[PET-MAD-S 1.6 (machine-learned potential)] titanium molybdenum telluride TiMoTe4 (#187), I atom occupying a Te lattice site (next to 3 Mo), 1 in every 16 substituted (remark: doubtful: it includes the strain energy of another functional's geometry): substitution energy = 0.63 eV
[SCAN] AlBiGaO6Y (#146): hole mass (harmonic mean over directions) = 1.614 m_e
[EAM (force field)] CoPtNi intermetallic (#44), (010) slab, 7.3 Å thick film: surface energy = 2.40 J/m²
[DFT-PBEsol] magnesium germanide Mg5Ge (#155), (10-10) slab, 7.8 Å thick film: density of states within about 0.2 eV of the Fermi level = 0.415 states/eV per atom
[DFT-PBE] NbMoSSe3 (P3m1), P substituting for S, 1 in 4 (remark: doubtful: it includes the strain energy of another functional's geometry): substitution energy = 1.67 eV
[revTPSS] B2 TiRu (Pm-3m), neutral Ru vacancy, 32-atom cell: density of states within about 0.4 eV of the Fermi level = 0.375 states/eV per atom
[DFT-PBEsol] rock-salt CaSe, As atom occupying a Se lattice site, 1 in every 16 substituted (remark: doubtful: the moment doesn't fit the electron count, so bands are partly filled on this k-mesh): computed widest gap near the Fermi level = 1.541 eV, computed gap between filled and empty levels = 0.000 eV; vs measured: undoped CaSe (NaCl type, Fm-3m): band gap = 3.85 eV (single crystal, 2 K, indirect, X conduction band to Γ valence band)
[DFT-PBEsol] cesium rubidium platinum chloride CsRbPtCl6 (#216), (110) slab, 11.0 Å thick film: electron affinity = 4.96 eV
[HSE06@PBE] tantalum oxide Ta2O5 (#59), (010) slab, 6.6 Å thick film: computed smallest direct gap = 4.750 eV; vs measured: bulk Ta2O5 (Amm2): band gap = 4.0 eV (powder, diffuse reflectance)
[DFT-PBEsol] hafnium tantalum niobium carbide HfTaNbC3 (#107), Mo atom occupying a Nb lattice site, 1 in every 5 substituted: substitution energy = 1.43 eV
[DFT-r2SCAN] barium strontium oxide BaSrO2, (11-20) film, parent-cubic {110} orientation, thickness of about 8 Å, with replacement of the outermost barium by lead: ionization energy = 4.14 eV
[DFT-PBE] PtSeTe (#164): formation energy = -0.34 eV per atom
[DFT (LDA)] CoAg intermetallic (#187), (11-20) slab, 5.4 Å thick film: magnetic moment = 0.90 μB per atom
[DFT-PBE] marcasite-type RuSb2 (Pnnm), under -2.4% of biaxial strain in the (001) plane: lattice constant a = 5.874 Å, lattice constant b = 6.581 Å, lattice constant c = 3.279 Å; vs measured: RuSb2 (Pnnm): a = 5.951, b = 6.674, c = 3.179 Å (X-ray diffraction, on the paper's own axes)
[SCAN] In2Ga2P3As (Pmm2), neutral In-on-As antisite, 32-atom cell, from the pure elements (remark: doubtful: it includes the strain energy of another functional's geometry): formation energy = 2.22 eV
[DFT-PBEsol] CNNb2 (11-20) (#156), 6.5 Å thick film: surface energy = 1.73 J/m²